ordered Sc0.75Al0.25N (space group C2/m)
functional: DFT (PBEsol)
atomic volume: 10.5 Å3/atom

ordered PtGe0.5Si0.5 (space group Pmn21)
functional: DFT (PBEsol)
atomic volume: 15.6 Å3/atom

ordered CdS0.25Te0.75 (space group Pm)
functional: DFT (PBE)
atomic volume: 33.0 Å3/atom

ordered WTe0.5S0.5Se (space group Pm)
functional: r2SCAN+rVV10
atomic volume: 21.3 Å3/atom

Hf2NbN3 (space group P-3m1)
functional: PET-OMat-S (machine-learned potential)
atomic volume: 11.5 Å3/atom

ordered Ga0.4Al0.6P0.4As0.6 (space group Imm2)
functional: PET-OMat-S (machine-learned potential)
atomic volume: 22.5 Å3/atom

GeSc2Se2Te2 (space group Pmm2)
functional: DFT (PBE)
atomic volume: 26.9 Å3/atom

In4P2AsBi (space group P1)
functional: DFT (PBEsol)
atomic volume: 28.9 Å3/atom

ThSiO4 (space group I41/amd)
functional: MACE-MPA-0 (machine-learned potential)
atomic volume: 13.8 Å3/atom
observed: volume 13.43 Å³/atom (diffraction)

Mg2PtSi (space group P63/mmc)
functional: DFT (PBEsol)
atomic volume: 16.7 Å3/atom
observed: volume 16.73 Å³/atom (diffraction)

In2Ga4P3As3 (space group Cm)
functional: r2SCAN meta-GGA
atomic volume: 23.2 Å3/atom

Ba4ZnCd3O4Se4 (space group Pm)
functional: r2SCAN meta-GGA
atomic volume: 24.1 Å3/atom

MnFeNi2Pt4 (space group I4/mmm)
functional: DFT (PBEsol)
atomic volume: 13.3 Å3/atom

ordered Na0.5Li0.5Sr3IrO6 (space group R32)
functional: DFT (PBEsol)
atomic volume: 13.6 Å3/atom

WRuN (space group P4/nmm)
functional: DFT (PBEsol)
atomic volume: 11.3 Å3/atom

matlockite-type SrFBr (space group P4/nmm)
functional: PET-OMat-S (machine-learned potential)
atomic volume: 22.7 Å3/atom